PBE run on rhombohedral ordered Sn0.1Ge0.9 in R3m, no. 160 finished: near-Fermi-level density of states (DOS, window half-width ≈ 0.4 eV) = 0.056 states/eV per atom
AM05 run on orthorhombic C1 N3 Ti8 in C222, no. 21 finished: near-Fermi-level density of states (DOS, window half-width ≈ 0.4 eV) = 0.494 states/eV per atom
r2SCAN+D3(BJ)-ATM run on monoclinic Hf2 S1 Se1 Te2 in Cm, no. 8, V_S^0 defect (site 1 of 2), 24 atoms per supercell finished: near-Fermi-level density of states (DOS, window half-width ≈ 0.4 eV) = 0.336 states/eV per atom
WC run on hexagonal N6 Nb5 Ta1 in P-62m, no. 189 finished: near-Fermi-level density of states (DOS, window half-width ≈ 0.4 eV) = 0.200 states/eV per atom
PBEsol run on orthorhombic Co1 Fe4 Ni3 in Cmmm, no. 65, Pt_Ni defect (site 3 of 3), 8.33% Pt doping finished: near-Fermi-level density of states (DOS, window half-width ≈ 0.4 eV) = 1.055 states/eV per atom, spin polarization ratio near the Fermi energy = -20.39 %, net spin magnetization integrated over the cell = 53.56 Bohr magnetons, largest on-site spin moment = 2.547 Bohr magnetons
PBE run on Pt4Ge3Si3 in P-6m2, neutral Pt interstitial, 30-atom cell finished: near-Fermi-level density of states (DOS, window half-width ≈ 0.4 eV) = 0.339 states/eV per atom
PBEsol run on Al2PBi in R-3m, under -1.2% of biaxial strain in the (0001) plane finished: near-Fermi-level density of states (DOS, window half-width ≈ 0.4 eV) = 0.383 states/eV per atom
PBE run on HfTaZrN3 in P3m1, O substituting for N (next to 3 Hf and 3 Zr), 16.7% O finished: near-Fermi-level density of states (DOS, window half-width ≈ 0.4 eV) = 0.361 states/eV per atom
LDA run on Mg2PtSi in P63/mmc, Cu substituting for Pt, 1 in 8 finished: near-Fermi-level density of states (DOS, window half-width ≈ 0.4 eV) = 0.246 states/eV per atom
PBE run on cubic Co1 Fe7 in Im-3m, no. 229, Ga_Co defect, 1 out of 4 finished: near-Fermi-level density of states (DOS, window half-width ≈ 0.4 eV) = 0.773 states/eV per atom, spin polarization ratio near the Fermi energy = 9.07 %, net spin magnetization integrated over the cell = 70.48 Bohr magnetons, largest on-site spin moment = 2.471 Bohr magnetons
PBEsol run on rhombohedral Al5 Mo1 in R-3c, no. 167 finished: near-Fermi-level density of states (DOS, window half-width ≈ 0.4 eV) = 0.249 states/eV per atom
WC run on PdIn in R-3m, Cd substituting for In, 1 in 16 (remark: doubtful) finished: near-Fermi-level density of states (DOS, window half-width ≈ 0.4 eV) = 0.360 states/eV per atom
SCAN run on CsCl-type IrAl, Cd_Al defect, 1 out of 16 finished: near-Fermi-level density of states (DOS, window half-width ≈ 0.4 eV) = 0.159 states/eV per atom
r2SCAN run on cubic Cu1 Se2 in Pa-3, no. 205, Ni_Cu defect, 1 out of 8 finished: near-Fermi-level density of states (DOS, window half-width ≈ 0.4 eV) = 0.537 states/eV per atom
PBEsol run on orthorhombic Ir1 Pt1 Si2 in Pmn2_1, no. 31, (100) facet, 3.5 Å thick film finished: near-Fermi-level density of states (DOS, window half-width ≈ 0.4 eV) = 0.612 states/eV per atom
r2SCAN run on tetragonal Au2 Ga1 Sb1 Sn2 in P-4m2, no. 115 (remark: doubtful) finished: near-Fermi-level density of states (DOS, window half-width ≈ 0.4 eV) = 0.457 states/eV per atom
PBEsol run on cubic Laves phase ZrV2, H_i^0 defect, 24 atoms per supercell (remark: doubtful) finished: near-Fermi-level density of states (DOS, window half-width ≈ 0.4 eV) = 1.559 states/eV per atom
TPSS run on A15 Cr3Si finished: near-Fermi-level density of states (DOS, window half-width ≈ 0.4 eV) = 0.674 states/eV per atom
PBEsol run on trigonal Ga2 In1 P2 Sb1 in P3m1, no. 156, V_P^0 defect (next to 4 Ga), 24 atoms per supercell (remark: doubtful: the average over energy may be far from the value at the Fermi level itself, and can even change the other way) finished: near-Fermi-level density of states (DOS, window half-width ≈ 0.4 eV) = 0.206 states/eV per atom
PBE run on rock-salt ZrN finished: near-Fermi-level density of states (DOS, window half-width ≈ 0.4 eV) = 0.339 states/eV per atom, polycrystalline shear modulus in the Voigt-Reuss-Hill approximation = 148.7 GPa, VRH-averaged elastic modulus E = 372.5 GPa, stiffness matrix element C11 = 526.0 GPa, stiffness matrix element C12 = 113.0 GPa, stiffness matrix element C44 = 119.1 GPa; vs experiment: shear modulus 160 GPa, Young's modulus 510 GPa (fcc), C11 471 GPa (295 K, neutron scattering), C12 88 GPa (295 K, neutron scattering), C44 138 GPa (rock salt)
PBEsol run on MoRe3S4Te4 in R3m, neutral S-on-Re antisite, supercell size: 48 atoms finished: near-Fermi-level density of states (DOS, window half-width ≈ 0.4 eV) = 0.307 states/eV per atom
WC run on monoclinic C4 Ta3 Ti1 in C2/m, no. 12, S_C defect (next to 5 Ta and 1 Ti), 25% S doping finished: near-Fermi-level density of states (DOS, window half-width ≈ 0.4 eV) = 0.405 states/eV per atom
LDA run on TaNbS4 in P2/m finished: near-Fermi-level density of states (DOS, window half-width ≈ 0.4 eV) = 0.506 states/eV per atom
LDA run on tetragonal Al2 As1 N1 in P4/mmm, no. 123 (remark: doubtful) finished: near-Fermi-level density of states (DOS, window half-width ≈ 0.4 eV) = 0.156 states/eV per atom
rSCAN run on hexagonal Sc1 Te1 in P6_3/mmc, no. 194 finished: near-Fermi-level density of states (DOS, window half-width ≈ 0.4 eV) = 0.616 states/eV per atom
rev-vdW-DF2 run on La3Al11 in C2/m, neutral Al vacancy (10-fold site), 28-atom cell finished: near-Fermi-level density of states (DOS, window half-width ≈ 0.4 eV) = 0.347 states/eV per atom
r2SCAN run on hexagonal Ga1 Mn1 Pt1 in P6_3/mmc, no. 194 finished: near-Fermi-level density of states (DOS, window half-width ≈ 0.4 eV) = 0.317 states/eV per atom, spin polarization ratio near the Fermi energy = -6.30 %, largest on-site spin moment = 3.997 Bohr magnetons
r2SCAN run on YI, sheet finished: near-Fermi-level density of states (DOS, window half-width ≈ 0.4 eV) = 1.105 states/eV per atom
PBE+D3(BJ) run on TaMoS4 in P-3m1, neutral S-on-Mo antisite, 36-atom cell (remark: doubtful) finished: near-Fermi-level density of states (DOS, window half-width ≈ 0.4 eV) = 0.427 states/eV per atom
PBE run on hexagonal Cu1 Nb1 in P6_3/mmc, no. 194, Ta_Nb defect, 1 out of 16 finished: near-Fermi-level density of states (DOS, window half-width ≈ 0.4 eV) = 0.831 states/eV per atom
PBEsol run on WTiSi2 in P-6m2 finished: near-Fermi-level density of states (DOS, window half-width ≈ 0.4 eV) = 0.487 states/eV per atom
PBEsol run on tetragonal As1 Fe4 Li4 P2 Sb1 in I4mm, no. 107 (remark: doubtful: the average over energy may be far from the value at the Fermi level itself, and can even change the other way) finished: near-Fermi-level density of states (DOS, window half-width ≈ 0.4 eV) = 0.569 states/eV per atom